Simulation summary

ScCu6Al6 (Immm) was studied in PET-OMAD-S (machine-learned potential), where its bulk modulus equals 112 GPa.
In experiments on GaAs (F-43m), the bulk modulus is 75.3 GPa (298 K, adiabatic). Within PBEsol, wurtzite GaAs (P6_3mc) is found to have a bulk modulus of 70 GPa.
monoclinic ordered InP0.75As0.25 (Cm) was studied in PET-OMat-S (machine-learned potential), where its bulk modulus equals 55 GPa.
Sn5S3Te2 (R-3m) was studied in SevenNet-l3i5 (machine-learned potential), where its bulk modulus equals 50 GPa.
In experiments on NbP (I41md), the bulk modulus is 207 GPa (synchrotron XRD in a diamond anvil cell). hexagonal NbP (P-6m2) was studied in PBEsol, where its bulk modulus equals 200 GPa.
Within MACE-MPA-0+D3(BJ) (machine-learned potential), CdZnGa4O8 (F-43m) is found to have a bulk modulus of 165 GPa.
orthorhombic Ti2ZrVSi4 (Pmmm) was studied in PET-OMAD-S (machine-learned potential), where its bulk modulus equals 135 GPa.
Within PBEsol, orthorhombic ordered Ba0.5Sr0.5Hf0.5Ti0.5O3 (Pmm2) is found to have a bulk modulus of 152 GPa.
Within PBE, AgTaO3 (Cmcm) is found to have a bulk modulus of 61 GPa.
Fe3Pt3PdNi5 (Pm) was studied in EAM (force field), where its bulk modulus equals 176 GPa.
Within rev-vdW-DF2, SbB2N3 (P63/mcm) is found to have a bulk modulus of 148 GPa.
Measurements on AlP (F-43m) find a bulk modulus of 95 GPa. 2H-AlP was studied in CHGNet 0.3.0 (machine-learned potential), where its bulk modulus equals 82 GPa.